Computed values

As measured, Se (P3221) has a volume of 26.10 Å³/atom (diffraction).
Q: What does vdW-DF-cx give for trigonal Se?
A: The volume per atom is 25.3 Å3/atom.

Task: estimate the vdW-DF-cx result for Hf2Zr3Ti3N8 (space group P2/m).
Answer: average DOS within approximately ±0.4 eV of the Fermi level 0.361 states/eV per atom

Q: What does PBEsol give for WSO6 (space group P42_12, No. 90)?
A: The ρ is 4.773 g/cc, the mean distance to the closest neighbouring atom is 1.700 Å, the lattice constant a is 4.795 Å, the lattice constant c is 9.437 Å and the average S-site bond length (5 nearest neighbors) is 1.720 Å.

Q: What does PET-OMat-S (machine-learned potential) give for Mg3ZnO4 (space group P4/mmm) (-1.2% uniaxial strain along [001])?
A: The volume per atom is 9.7 Å3/atom.

Task: estimate the PBE result for Mn2Fe2PdNi3 (space group Pmmm, No. 47).
Answer: E_f 0.00 eV per atom

Task: estimate the GW (G0W0@PBE) result for Li2TaNbO6 (space group R-3, No. 148) (+3.6% biaxial strain in the (0001) plane).
Answer: calculated smallest direct gap 3.935 eV

In experiments on CdS (F-43m), the volume is 24.81 Å³/atom (diffraction).
Task: estimate the PBE+D3(BJ) result for CdS (space group P-6m2, No. 187).
Answer: volume per atom 20.6 Å3/atom

Task: estimate the PET-OMAD-S (machine-learned potential) result for Sc2In3GaN6 (space group P4mm, No. 99) (remark: without LO-TO splitting).
Answer: highest Γ-point phonon frequency 692 1/cm

Task: estimate the PBEsol result for FeCo2NiB4 (space group Pm) (+2% uniaxial strain along [010]).
Answer: maximum first-shell Co–neighbour separation r_max 2.156 Å and mean transverse strain ε_trans -0.671 %

Task: estimate the PBEsol result for Ba3ZrTi2O9 (space group P4/mmm, No. 123) (-3.6% biaxial strain in the (001) plane).
Answer: volume per atom 12.6 Å3/atom

Task: estimate the PBE+U result for GdGa3B4O12 (space group R32, No. 155).
Answer: net magnetic moment μ 0.35 μB per atom

Q: What does PET-OMAD-S (machine-learned potential) give for wurtzite MgSe (space group P63mc)?
A: The elastic modulus C44 is 10.34 GPa, the ν_VRH is 0.393, the longitudinal wave velocity of the polycrystalline aggregate is 4.409 km s⁻¹, the shear sound speed (polycrystalline) is 1.852 km s⁻¹ and the Debye temperature (elastic) is 210.1 K.

Task: estimate the PET-OMat-S (machine-learned potential) result for Hf5Co4Ni (space group P4/mmm, No. 123) (+1% biaxial strain in the (001) plane).
Answer: strain energy E_s 2.058 meV atom⁻¹ and mean biaxial stress (tension positive) 2.090 GPa

Q: What does PBEsol give for MgNiO2 (space group C2/m, No. 12) (remark: not the ground state)?
A: The maximum atom-resolved spin moment is 1.534 μ_B.

Q: What does PBEsol give for Ti3NiSi4 (space group Pm, No. 6) (at 7.5 GPa)?
A: The density of states at the Fermi level is 0.484 states/eV per atom.

Q: What does HSE06@PBE give for Pb4Hg4S7Se (space group Cm)?
A: The calculated smallest direct gap is 1.760 eV.